First-principles data

Calculations on Co7Al [Fm-3m] (under uniaxial strain of -1.5% in the [001] direction) with MEAM (force field) yield an average volume per atom of 11.9 Å3/atom.
Calculations on Ta3Te [Pm-3n] with HSE yield an average volume per atom of 18.1 Å3/atom.
With PET-OMat-S (machine-learned potential), we obtain for Rb2LiIrBr6 [P-3m1] ((11-20) biaxial strain, ε = -2.4%) an average volume per atom of 31.4 Å3/atom.
Experiment gives unstrained K2AgSb (C2221) a volume of 33.97 Å³/atom (diffraction). Calculations on K2AgSb [Cmcm] (under uniaxial strain of -1.5% in the [100] direction) with LDA yield an average volume per atom of 30.9 Å3/atom.
With r²SCAN, we obtain for HfNi6Sb [P4/mmm] an average volume per atom of 12.6 Å3/atom.
Measurements on SiO2 (P3221) find a volume of 12.58 Å³/atom (298 K, diffraction). Calculations on pyrite-type silica with MS1 yield an average volume per atom of 7.4 Å3/atom.
Calculations on TiAgCu4 [F-43m] with HSE yield an average volume per atom of 13.5 Å3/atom.
With HSEsol, we obtain for WNb2Mo3 [Cmmm] an average volume per atom of 15.9 Å3/atom.
Calculations on InGa4P5 [R3m] (under uniaxial strain of +1% in the [0001] direction) with GFN1-xTB (tight binding) yield an average volume per atom of 23.1 Å3/atom.
With HSE, we obtain for Pd2AgGa [I4/mmm] an average volume per atom of 15.3 Å3/atom.
With MACE-MPA-0 (machine-learned potential), we obtain for Nb5Pb [Cmmm] an average volume per atom of 19.1 Å3/atom.
Calculations on MgHg4Se5 [I-4] with r²SCAN yield an average volume per atom of 28.8 Å3/atom.
With r2SCAN+D3(BJ)-ATM, we obtain for RbCdInI6 [P312] an average volume per atom of 44.4 Å3/atom.
With PET-OMAD-S (machine-learned potential), we obtain for In4P2AsSb [P3m1] ((0001) biaxial strain, ε = -1%) an average volume per atom of 27.9 Å3/atom.
Calculations on Sc2HfC2 [Immm] with HSE yield an average volume per atom of 15.3 Å3/atom.
Calculations on HfZr2SSe5 [Cm] with r2SCAN+D3(BJ) yield an average volume per atom of 25.0 Å3/atom.
Calculations on GaAl2N3 [I-4m2] with PET-OMat-S (machine-learned potential) yield an average volume per atom of 11.0 Å3/atom.
With r2SCAN+SOC, we obtain for YZr2N3 [I4/mmm] ((001) biaxial strain, ε = -0.5%) an average volume per atom of 12.7 Å3/atom.
With r2SCAN+D3(BJ), we obtain for Sn3SiO8 [Cmmm] an average volume per atom of 10.8 Å3/atom.
Calculations on Ag4Cu4Bi3Sb [P-43m] with HSE yield an average volume per atom of 20.9 Å3/atom.
Calculations on NbMoCN [R3m] (under 10 GPa pressure) with HSE yield an average volume per atom of 10.3 Å3/atom.
Calculations on Zr6ZnSn [Pm-3] with r2SCAN+D3(BJ)+SOC yield an average volume per atom of 21.2 Å3/atom.
In experiments on AgGaSe2 (I-42d), the volume is 24.42 Å³/atom (diffraction). Calculations on chalcopyrite silver gallium selenide [I-42d] with MS1 yield an average volume per atom of 25.0 Å3/atom.
Calculations on AlScIn2N4 [Cmmm] with LDA yield an average volume per atom of 11.0 Å3/atom.